Computed values

Q: What does HSE06 give for wurtzite ZnSe (space group P6₃mc)?
A: The calculated widest DOS gap near the Fermi level E_F is 2.378 eV and the calculated gap between the highest occupied and lowest unoccupied levels is 2.378 eV.
When it is measured, the band gap is 2.8 eV (wurtzite).

Task: estimate the HSE06 result for Bi substituting for Al in ZnAl2O4 spinel (1 in 8).
Answer: calculated widest DOS gap near the Fermi level E_F 3.353 eV and calculated gap between the highest occupied and lowest unoccupied levels 3.353 eV

Task: estimate the HSE06 result for Pb substituting for In (4-fold site) in CaIn5O8 (space group F-43m) (1 in 20) (remark: doubtful).
Answer: substitution energy -0.02 eV

Q: What does r2SCAN+rVV10 give for Cl substituting for Se (next to 2 Mn and 3 Ni) in a sheet of MnCoNiSe3 (1 in 18) (remark: doubtful)?
A: The electronic DOS in a window of about ±0.4 eV centered on the Fermi energy is 0.557 states/eV per atom, the spin polarization near the Fermi level is 31.90 %, the total magnetic moment per cell is 27.56 μB and the maximum spin magnetic moment on a single atom is 3.938 μB.

Q: What does HSE06 give for CaMg2ZnN (space group P4/mmm)?
A: The ΔH_f is -0.31 eV per atom.

Task: estimate the HSE12 result for a TiNi₂Cu(110) slab (space group P4/mmm) (d_slab = 4.3 Å) (remark: doubtful: it includes the strain energy of another functional's geometry).
Answer: surface energy σ 1.79 J m-2

Task: estimate the PBEsol result for a TiCoNiZn(110) slab (space group F-43m) (d_slab = 6.1 Å).
Answer: electron work function 4.58 eV

Task: estimate the r2SCAN+SOC result for a neutral C vacancy in Nb4InGaC2 (space group P-6m2) (32-atom cell).
Answer: electronic DOS in a window of about ±0.4 eV centered on the Fermi energy 0.462 states/eV per atom

Q: What does HISS+SOC give for a sheet of β-As2Te3 (space group R-3m) (2 layers)?
A: The CBM effective mass is 0.14 m_0.

Q: What does HSE06 give for V2Pd3 (space group I4/mmm)?
A: The calculated band gap E_g is 0.00 eV.

Task: estimate the LDA result for Zr incorporated on the Y sublattice (ZrY) in MgYRh (space group P31m) (1 of 9 replaced).
Answer: electronic DOS in a window of about ±0.4 eV centered on the Fermi energy 0.585 states/eV per atom

Q: What does PBEsol give for a NbNiAs(001) slab (space group Pnma) (d_slab = 14.4 Å)?
A: The surface energy σ is 2.04 J m-2.

Q: What does PET-MAD-S 1.6 (machine-learned potential) give for a neutral Mg vacancy defect (VMg) (14-fold site) in Mg₅GaSn (space group P4/mmm) (supercell size: 28 atoms, reference: pure elements)?
A: The defect formation energy is -0.30 eV.

Q: What does PET-OMat-S (machine-learned potential) give for In incorporated on the Ge sublattice (InGe) in SrMg₂Zn₂Ge₂ (space group R-3m) (1 of 8 replaced)?
A: The substitution energy is 0.09 eV.

Task: estimate the HSEsol result for La₂ScTiO₆ (space group P2₁/c).
Answer: net magnetic moment μ 0.10 μ_B/atom

Q: What does LDA give for a Ta₂WMn(110) slab (space group Fm-3m) (d_slab = 8.8 Å)?
A: The electron work function is 4.55 eV.

Task: estimate the MACE-MPA-0 (machine-learned potential) result for a Sr₃Ga₄(100) slab (space group Immm) (d_slab = 4.3 Å).
Answer: surface energy σ 0.62 J m-2

Task: estimate the PBEsol result for a Bi₂Se₃(100) slab (space group P2₁/m) (d_slab = 21.7 Å).
Answer: calculated band gap E_g 0.89 eV
Experiment gives bulk Bi2Se3 (trigonal layered, R-3m) a band gap of 0.2 eV (optical measurement).

Q: What does r2SCAN give for Ru incorporated on the Bi sublattice (RuBi) in SrBi₂O₆ (space group P-31m) (dopant: Ru, 6.25%)?
A: The total magnetic moment per cell is 3 μB and the maximum spin magnetic moment on a single atom is 1.673 μB.

Q: What does PBEsol give for PtSnSe (space group Pca21) (remark: doubtful: the gap is so narrow that the bands may be inverted)?
A: The direction-averaged hole mass m_h (harmonic mean) is 0.352 m_0.

Q: What does PBEsol give for a neutral B self-interstitial (Bᵢ) in GaAlBN₃ (space group Cmc2₁) (periodic cell with 24 atoms)?
A: The calculated widest DOS gap near the Fermi level E_F is 1.280 eV and the calculated gap between the highest occupied and lowest unoccupied levels is 0.426 eV.

Task: estimate the PBEsol result for a BaZnO₂(110) slab (space group Pna2₁) (d_slab = 9.6 Å).
Answer: E_vac − E_CBM 1.27 eV

Task: estimate the optB88-vdW result for Zr incorporated on the La sublattice (ZrLa) in La₃Pd₂CuAl₃ (space group P31m) (1 of 9 replaced).
Answer: electronic DOS in a window of about ±0.4 eV centered on the Fermi energy 0.562 states/eV per atom

Q: What does HSE06 give for Bi incorporated on the Ge sublattice (BiGe) in a sheet of Ge₂AlTaO₆ (1 of 6 replaced) (remark: doubtful)?
A: The E_vac − E_VBM is 3.79 eV.